DFT results

orthorhombic cesium lead bromide (uniaxially strained by -2.4% along [100]) was studied in PET-OMAD-S+D3(BJ) (machine-learned potential), where its volume per atom equals 34.0 Å³/atom. As measured, unstrained CsPbBr3 (Pnma) has a volume of 39.66 Å³/atom (293 K, diffraction).
Within PET-OMat-S (machine-learned potential), Cd3ZnS3Se (space group R3m) is found to have a lowest optical phonon frequency at Γ (imaginary shown as negative) of 51.23 cm⁻¹, an isotropic average of the lattice thermal conductivity tensor at room temperature of 8.252 W/m-K, a lattice thermal conductivity perpendicular to the c axis at room temperature of 7.888 W/m-K, a lattice thermal conductivity parallel to c (300 K) of 8.979 W/m-K and an orientation-averaged phonon thermal conductivity at room temperature for isotopically pure material of 8.440 W/m-K.
Within HSE06+D3, H6O2ICl (space group R3m) is found to have a lowest optical phonon frequency at Γ (imaginary shown as negative) of 57.02 cm⁻¹.
Within DFT (PBEsol), Ta2NbWC2 (space group P3m1) is found to have a B0 of 277 GPa.
Within r²SCAN+D3(BJ), rhombohedral tungsten disulfide (uniaxially strained by +1% along [11-20]) is found to have a volume per atom of 18.1 Å³/atom. As measured, unstrained WS2 (R3m) has a volume of 17.74 Å³/atom (diffraction).
Cu2GaBS4 (space group I-4) was studied in r²SCAN+D4, where its total (electronic + ionic) dielectric constant equals 9.4.
Zr2MgAl (space group Cmmm) (using the Zr2ZnAl cell parameters) was studied in hybrid DFT (HSE06), where its theoretical electronic band gap equals 0.00 eV.
Hg2Zn3S5 (space group R3m) was studied in DFT (PBEsol), where its lowest optical phonon frequency at Γ (imaginary shown as negative) equals 23.04 cm⁻¹.
Within DFT (r2SCAN), In4Al3N6As (space group R3m) is found to have a density of 5.567 g/cm³, an avg. NN distance rNN of 2.034 Å, a lattice parameter along the a axis of 3.456 Å, a unit-cell parameter c of 60.49 Å and an average N-site bond length (4 nearest neighbors) of 2.092 Å.
Within DFT (r2SCAN), ScNbAl4 (space group F-43m) is found to have a volume per atom of 16.7 Å³/atom.
Cu3TaSe4 (copper tantalum selenide) (space group P-43m) was studied in DFT-LDA, where its volume per atom equals 20.6 Å³/atom.
LiBa2CuAs2 (space group P-6m2) was studied in MVS, where its orientationally averaged effective hole mass (harmonic average) equals 0.233 mₑ.
Within DFT (PBEsol), Hf2ZnN (space group R-3m) is found to have a density of states within about 0.2 eV of the Fermi energy of 0.425 states/eV per atom and an average band velocity magnitude at EF of 4.317 10⁵ m/s.
KRb3Sr4Bi4 (space group I4mm) was studied in DFT (PBEsol), where its volume per atom equals 45.9 Å³/atom.
Within hybrid DFT (HSE06), Hf2WPd (space group P4/mmm) (uniaxially strained by +1.5% along [110]) is found to have a lowest optical phonon frequency at Γ (imaginary shown as negative) of 84.30 cm⁻¹.
Within DFT (r2SCAN), CaZrO3 (calcium zirconate) (space group R-3c) is found to have a ΔEf of -3.61 eV atom⁻¹. Experimentally, CaZrO3 (Pnma) has a formation enthalpy of -1766.9 kJ/mol, or -3.6625 eV/atom (298 K).